Computed values

With DFT (LDA), we obtain for the (111) surface of delta-TiH2 [Fm-3m] (12.8 Å film) a work function of 4.63 eV.

Calculations on NiAl₃(010) surface [C2/m, no. 12] (thickness t = 4.2 Å) with DFT (PBE) yield a work function of 4.44 eV.

With DFT (LDA), we obtain for the (010) surface of TiGeSi [Fdd2] (6.4 Å film) a work function of 4.19 eV.

With DFT (PBE), we obtain for L12 Ni₃Fe(111) surface [Pm-3m, no. 221] (thickness t = 6.0 Å) a work function of 5.04 eV.

Calculations on Re₂Ni₄GaAl(100) surface [C2/m, no. 12] (thickness t = 10.6 Å) with DFT (LDA) yield a work function of 4.72 eV.

Calculations on a 2D sheet of PbSiCSn [Pmm2, no. 25] (3-layer-thick film) with vdW-DF-cx (remark: doubtful) yield a work function of 4.29 eV.

Calculations on the (010) surface of TiNbO4 [Cmmm] (13.6 Å film) with DFT (r2SCAN) yield a work function of 4.39 eV.

Calculations on a 2D sheet of TaWSe₄ [C2/m, no. 12] (layer count 1) with PBE+D3(BJ) yield a work function of 5.27 eV.

Calculations on SnSb(100) surface [I-4m2, no. 119] (thickness t = 5.9 Å) with DFT (r2SCAN) yield a work function of 3.91 eV.

With DFT (r2SCAN), we obtain for TiMoAlC(11-20) surface [P-3m1, no. 164] (thickness t = 7.6 Å) a work function of 3.60 eV.

With DFT (PBE), we obtain for HfTiGe₂Si₂(110) surface [F222, no. 22] (thickness t = 6.5 Å) a work function of 4.51 eV.

With DFT (PBEsol), we obtain for the (001) surface of Cd3SSe2 [Immm] (11.8 Å film) a work function of 5.01 eV.

Calculations on WP(11-20) surface [P-6m2, no. 187] (thickness t = 6.4 Å) with revPBE yield a work function of 4.31 eV.

Measurements on NbN (phase not stated) find a work function of 3.92 eV. Calculations on WC-type NbN(11-20) surface [P-6m2, no. 187] (thickness t = 5.9 Å) with DFT (PBE) yield a work function of 4.00 eV.

In the lab, TaC (Fm-3m) shows a work function of 4.38 eV. Calculations on cubic TaC(110) surface (thickness t = 12.6 Å) with r2SCAN+rVV10 yield a work function of 4.08 eV.

Calculations on Cd substituting for Tl in a sheet of TlGaSSe (25% Cd) with r2SCAN+rVV10 (remark: doubtful) yield a work function of 5.86 eV.

With DFT (LDA), we obtain for MoAl₁₂(001) surface [Im-3, no. 204] (thickness t = 11.4 Å) a work function of 4.00 eV.

Calculations on La₃Sc(100) surface [Imm2, no. 44] (thickness t = 3.6 Å) with DFT (r2SCAN) yield a work function of 2.63 eV.

Calculations on rock-salt GeC(001) surface [Fm-3m, no. 225] (thickness t = 6.5 Å) with WC yield a work function of 4.67 eV.

With DFT (PBE), we obtain for the (110) surface of RuCo3Al4 [P4/mmm] (10.1 Å film) a work function of 4.98 eV.

Calculations on a (110) surface slab of TiFe (thickness ≈ 12 Å, Zn substituted for the outermost Fe) with DFT (PBEsol) yield a work function of 4.77 eV.

Calculations on YCuAs₂(100) surface [P4/nmm, no. 129] (thickness t = 7.7 Å) with DFT (PBE) yield a work function of 3.87 eV.

With DFT (PBE), we obtain for the (11-20) surface of β-MoB2 [R-3m] (4.5 Å film) a work function of 4.87 eV.

Calculations on TaWO₄(100) surface [Cmmm, no. 65] (thickness t = 7.0 Å) with DFT (PBE) yield a work function of 4.84 eV.